{"formula": "BaLiZnAl", "sg": "R3m", "xc": "HSE", "computed E_g [eV]": 0.0}
{"formula": "SiSe", "sg": "Fm-3m", "xc": "r2SCAN+rVV10", "computed E_g [eV]": 0.0}
{"formula": "L10 FeNi", "sg": "P4/mmm", "case": "-2.4% uniaxial strain along [001]", "xc": "r²SCAN", "computed E_g [eV]": 0.0}
{"formula": "MgLi2TiS4", "sg": "I-42m", "xc": "HSE", "computed E_g [eV]": 3.2}
{"formula": "MoIrCu4", "sg": "F-43m", "xc": "HSE", "computed E_g [eV]": 0.0}
{"formula": "SrP6", "sg": "Pm-3m", "xc": "optB88-vdW", "computed E_g [eV]": 0.0}
{"formula": "SrSnO3", "sg": "Imma", "case": "[010] axis strained by +3.6%, remaining dimensions unchanged", "expt.": "unstrained SrSnO3 (perovskite, Pnma): optical gap 4.06 eV", "xc": "DD-PBE0", "computed E_g [eV]": 3.5}
{"formula": "Ta4FeIr3", "sg": "I4/mmm", "case": "in the Hf4FeIr3 lattice", "xc": "GGA-PBEsol", "computed E_g [eV]": 0.0}
{"formula": "In3Al2P2Sb3", "sg": "R3m", "xc": "HSE", "computed E_g [eV]": 0.3}
{"formula": "Tl2FeSe2", "sg": "Ibam", "case": "in the K2FeSe2 lattice", "xc": "HSE", "computed E_g [eV]": 1.1}
{"formula": "Rh5AgP", "sg": "P4/mmm", "xc": "r²SCAN", "computed E_g [eV]": 0.0}
{"formula": "Re5Ga", "sg": "Cmmm", "xc": "optB88-vdW", "computed E_g [eV]": 0.0}
{"formula": "Ti2TaVGe2", "sg": "Immm", "xc": "r²SCAN", "computed E_g [eV]": 0.0}
{"formula": "LiTlBr2Cl2", "sg": "Cm", "xc": "MN15-L", "computed E_g [eV]": 2.2}
{"formula": "tetragonal InTe", "sg": "I4/mcm", "expt.": "band gap 0.22 eV (polycrystal, optical absorption)", "xc": "HISS", "computed E_g [eV]": 0.5}
{"formula": "GeIrF6", "sg": "P-3", "xc": "GGA-PBEsol", "computed E_g [eV]": 0.0}
{"formula": "CoAuAgIn", "sg": "F-43m", "xc": "LAK", "remark": "not the ground state", "computed E_g [eV]": 0.0}
{"formula": "Rb2KHg3Sb2", "sg": "R-3m", "xc": "GGA-PBEsol", "computed E_g [eV]": 0.0}
{"formula": "MoClI3", "sg": "P63mc", "xc": "B1WC", "computed E_g [eV]": 1.8}
{"formula": "Be3Zn3S4Te2", "sg": "P3m1", "xc": "HSE", "computed E_g [eV]": 2.4}
{"formula": "TiMnIrPd", "sg": "P42/mmc", "xc": "GGA-PBEsol", "computed E_g [eV]": 0.0}
{"formula": "AuCl3", "sg": "P2_1/c", "xc": "evGW0@r2SCAN", "computed E_g [eV]": 3.5}
{"formula": "Ti2Cu3", "sg": "P4/nmm", "case": "applied [100]–[001] shear of +3.38%", "xc": "HSE", "computed E_g [eV]": 0.0}
{"formula": "SiNi3Ge2", "sg": "P3m1", "xc": "optPBE-vdW", "computed E_g [eV]": 0.0}
{"formula": "KBe2BO3Br2", "sg": "R32", "xc": "HSE06@PBE", "computed E_g [eV]": 6.0}
{"formula": "BaSrNb4O12", "sg": "P2/m", "case": "-2.4% biaxial strain in the (100) plane", "expt.": "unstrained Sr0.5Ba0.5Nb2O6 (tetragonal tungsten bronze, P4bm): band gap 3.26 eV (ceramic, spectroscopic ellipsometry)", "xc": "DSH", "computed E_g [eV]": 5.4}
{"formula": "Ti4MoSi3", "sg": "Cmmm", "xc": "GGA-PBEsol", "computed E_g [eV]": 0.0}
{"formula": "C20H16Br2", "sg": "P-1", "case": "P = 1.5 GPa", "xc": "HSE06+D3", "computed E_g [eV]": 4.1}
{"formula": "ordered Sn0.5Si2.5C", "sg": "Pmm2", "case": "applied [010]–[100] shear of +5.4%", "xc": "SCAN+rVV10", "computed E_g [eV]": 0.0}
{"formula": "C10H6As4S4", "sg": "Fmmm", "xc": "DFT-LDA", "computed E_g [eV]": 0.3}
{"formula": "Pb3Ge5Se2Te6", "sg": "Cm", "xc": "LAK", "computed E_g [eV]": 0.7}
{"formula": "TiGeO4", "sg": "I-4", "case": "under biaxial strain of +1.5% in the (001) plane", "xc": "HSE", "computed E_g [eV]": 6.3}